Computed values

In the lab, Si3N4 (P63/m) shows a formation enthalpy of -828 kJ/mol (powder, 298.15 K, fluorine combustion calorimetry). beta-Si3N4 (#176) was studied in r2SCAN+rVV10, where its heat of formation equals -1.34 eV atom⁻¹. orthorhombic ordered W0.75Mo0.25Se2 (#63) was studied in PBE+D3(BJ), where its heat of formation equals -0.59 eV atom⁻¹. Within rSCAN, rhombohedral Li2Ag4ZnPb (#166) (remark: doubtful: it includes the strain energy of another functional's geometry) is found to have a heat of formation of -0.13 eV atom⁻¹. orthorhombic CoNiSi4 (#74) was studied in PBE, where its heat of formation equals -0.45 eV atom⁻¹. orthorhombic Ca2OI2 (#65) was studied in MACE-MPA-0+D3(BJ) (machine-learned potential), where its heat of formation equals -2.16 eV atom⁻¹. Within PBEsol, trigonal CdZn5S6 (#156) is found to have a heat of formation of -0.77 eV atom⁻¹. Experimentally, Ni3Sb (δ, Pmmn) has a formation enthalpy of -75.3 kJ/mol. hexagonal Ni3Sb (#194) was studied in MACE-MPA-0 (machine-learned potential), where its heat of formation equals -0.13 eV atom⁻¹. Within PBEsol, HfTlAlAs2 (P-4m2) is found to have a heat of formation of -0.15 eV atom⁻¹. Within SevenNet-0 (machine-learned potential), monoclinic AgBiO2 (#12) is found to have a heat of formation of -0.83 eV atom⁻¹. Within PBEsol, rhombohedral W3Ag (#166) is found to have a heat of formation of 0.46 eV atom⁻¹. tetragonal Sr2CuCoO6 (#123) was studied in PBE (remark: doubtful: it includes the strain energy of another functional's geometry), where its heat of formation equals -1.70 eV atom⁻¹. Within PBE, a two-dimensional crystal of InSbSeTe2 is found to have a heat of formation of -0.24 eV atom⁻¹. Within PBEsol, trigonal ordered Mg0.25Zn0.75S (#156) is found to have a heat of formation of -0.95 eV atom⁻¹. Within PBE, tetragonal Cu2ZnTiS4 (#121) (remark: doubtful: it includes the strain energy of another functional's geometry) is found to have a heat of formation of -0.74 eV atom⁻¹. hexagonal BaZrTe3 (#194) was studied in r2SCAN+SOC (remark: doubtful: it includes the strain energy of another functional's geometry), where its heat of formation equals -1.40 eV atom⁻¹. Within SevenNet-0 (machine-learned potential), orthorhombic La2AuGe3Si3 (#38) is found to have a heat of formation of -0.43 eV atom⁻¹. In experiments on WS2 (P63/mmc), the formation enthalpy is -259.4 kJ/mol, or -0.8962 eV/atom (thermochemical tables). orthorhombic WS2 (#62) was studied in r2SCAN (remark: doubtful: it includes the strain energy of another functional's geometry), where its heat of formation equals -0.32 eV atom⁻¹. Within PET-OMat-S (machine-learned potential), tetragonal Sr2GaTaN4 (#99) is found to have a heat of formation of -0.88 eV atom⁻¹. monoclinic In5GaAs6 (#8) was studied in PBEsol (remark: doubtful: it includes the strain energy of another functional's geometry), where its heat of formation equals -0.21 eV atom⁻¹. Within WC, rhombohedral Li7ZrO6 (#146) (remark: doubtful: it includes the strain energy of another functional's geometry) is found to have a heat of formation of -2.11 eV atom⁻¹. orthorhombic MoCo3Si8 (#65) was studied in SevenNet-0 (machine-learned potential) (remark: doubtful: it relaxed to a cell whose proportions differ from the given one's by over 8%), where its heat of formation equals -0.43 eV atom⁻¹. orthorhombic GaAl2P3 (#44) was studied in PBEsol, where its heat of formation equals -0.51 eV atom⁻¹. Experiment gives Cu2S (phase not stated) a formation enthalpy of -79.5 kJ/mol. Within SevenNet-l3i5 (machine-learned potential), orthorhombic Cu2S (#63) is found to have a heat of formation of -0.14 eV atom⁻¹. orthorhombic YVAl6 (#65) (Amm2 atomic arrangement with 80% mixed pairs) was studied in PBEsol, where its heat of formation equals -0.25 eV atom⁻¹. Cr2Zr2C3Si (P3m1) was studied in SevenNet-0 (machine-learned potential), where its heat of formation equals -0.38 eV atom⁻¹. triclinic CdHgZn2S4 (#1) (P1 atomic arrangement with 58% mixed pairs) was studied in PBE (remark: doubtful: it includes the strain energy of another functional's geometry), where its heat of formation equals -0.57 eV atom⁻¹. orthorhombic Cd2SnS2Te (#44) was studied in LAK (remark: doubtful: it includes the strain energy of another functional's geometry), where its heat of formation equals -0.44 eV atom⁻¹. rhombohedral ZnCdGe2O6 (#146) was studied in r2SCAN+D3(BJ) (remark: doubtful: it includes the strain energy of another functional's geometry), where its heat of formation equals -1.74 eV atom⁻¹. Within LDA, cubic KMgLaTeO6 (#216) (remark: doubtful: it includes the strain energy of another functional's geometry) is found to have a heat of formation of -2.52 eV atom⁻¹. orthorhombic ordered Sc0.6In0.4N (#71) was studied in r2SCAN, where its heat of formation equals -1.26 eV atom⁻¹. rhombohedral ordered Ge2.5Si0.5N4 (#166) was studied in PBE, where its heat of formation equals -0.07 eV atom⁻¹. orthorhombic ZrTiSiGe (#25) was studied in r2SCAN, where its heat of formation equals -0.52 eV atom⁻¹.